Calculated properties

ordered Hf<sub>0.5</sub>Zr<sub>0.5</sub>O<sub>2</sub> (P2<sub>1</sub>/m), (010) face, 5.4 Å thick film by PBE => IP 6.55 eV
ordered Hf<sub>0.5</sub>Zr<sub>0.5</sub>Se<sub>2</sub> (P2<sub>1</sub>/m), two-dimensional crystal, number of layers: 1 by LDA => IP 5.70 eV
ordered GaSe<sub>0.75</sub>S<sub>0.25</sub>, point defect Cd<sub>Ga</sub> (site 4 of 4) in a sheet, site fraction 1/16 by HSE06 (remark: doubtful) => IP 6.24 eV
B3 ZnO, (110) face, 8.0 Å thick film by HSE06@PBE => IP 7.39 eV; vs experimental value: ZnO (P63mc): ionisation energy 7.82 eV (photoemission threshold)
Na3VO4 (I-42m), (100) surface, 10.0 Å film by r2SCAN => IP 5.56 eV
HgP<sub>4</sub> (P2<sub>1</sub>/c), (010) face, 7.8 Å thick film by LDA => IP 5.09 eV
orthorhombic tridymite (SiO2) (C2221), (110) surface, 13.1 Å film by PBE => IP 6.54 eV; vs experimental value: SiO2 (amorphous): ionisation energy 9.4 eV
ordered Ge<sub>0.5</sub>Sn<sub>0.5</sub>O<sub>2</sub> (Cmmm), (010) face, 6.6 Å thick film by PBEsol => IP 7.90 eV
PbFCl-type SrFBr, (100) face, 6.3 Å thick film by revPBE => IP 5.38 eV
3R-WS<sub>2</sub> (R3m), two-dimensional crystal, number of layers: 1 by PBE => IP 5.57 eV; vs experimental value: WS2 (R3m): ionisation energy 5.74 eV (film, 1 layer)
BaSrO2, (11-20) film, about 8 Å thick ({110} on the underlying cubic axes), with Pb for the outermost Ba by PBE => IP 3.97 eV
MgHf2O5 (Cmcm), (001) surface, 15.5 Å film by HSE06@PBE => IP 6.66 eV
wurtzite MgO (P63mc), (11-20) surface, 9.9 Å film by r2SCAN => IP 5.87 eV; vs experimental value: MgO (Fm-3m): ionisation energy 6.7 eV (MIES)
GaS (P6<sub>3</sub>mc), two-dimensional crystal, number of layers: 1 by PBE+D3(BJ) => IP 6.27 eV; vs experimental value: GaS (P63/mmc): ionisation energy 6.5 eV
ordered Hg<sub>0.5</sub>Zn<sub>0.5</sub>S<sub>0.5</sub>Se<sub>0.5</sub> (R3m), (11-20) face, 8.3 Å thick film by LDA => IP 5.84 eV
Zn<sub>4</sub>MnSe<sub>5</sub> (R3m), (11-20) face, 8.2 Å thick film by r2SCAN => IP 5.49 eV
rhombohedral MoS<sub>2</sub>, two-dimensional crystal, thickness of 4 layers by PBE+D3(BJ) (remark: doubtful) => IP 5.08 eV; vs experimental value: MoS2 (2H monolayer, P63/mmc): ionisation energy 6.02 eV (monolayer, UPS)
ordered Sb<sub>2</sub>S<sub>1.5</sub>Te<sub>1.5</sub> (C2/m), two-dimensional crystal, thickness of 2 layers by r2SCAN+D3(BJ) => IP 5.05 eV
r-BN, two-dimensional crystal, thickness of 2 layers by r2SCAN+rVV10 (remark: doubtful) => IP 6.10 eV
GaIn<sub>2</sub>Sb<sub>3</sub> (Imm2), (010) face, 13.5 Å thick film by r2SCAN => IP 4.63 eV
NbTaO<sub>5</sub> (P2<sub>1</sub>/m), (010) face, 9.6 Å thick film by r2SCAN+D3(BJ)-ATM => IP 6.45 eV
B1 RbF, (001) face, 11.5 Å thick film by SCAN => IP 6.05 eV
ordered AlSe<sub>0.5</sub>S<sub>0.5</sub> (R3m), two-dimensional crystal, thickness of 2 layers by PBE+D3(BJ) (remark: doubtful) => IP 5.75 eV
HfCdO<sub>3</sub> (C2/m), (001) face, 21.2 Å thick film by LDA => IP 6.51 eV